With r²SCAN+D4, we obtain for LuCd4O(BO3)3 [Cm, #8] an energy of formation of -2.3 eV per atom. Calculations on 3R-cuprous aluminate with PBE+D3 yield an energy of formation of -2.1 eV per atom. Experimentally, Mg3Bi2 (P-3m1) has a formation enthalpy of -36.5 kcal/mol, or -0.317 eV/atom. With r²SCAN+rVV10, we obtain for trigonal magnesium bismuthide an energy of formation of -0.3 eV per atom. In experiments on CaSi2O5 (P-1), the formation enthalpy is -2483 kJ/mol, or -3.217 eV per atom (by high-temperature oxide melt calorimetry). Calculations on titanite-type CaSi2O5 with LAK yield an energy of formation of -3.1 eV per atom.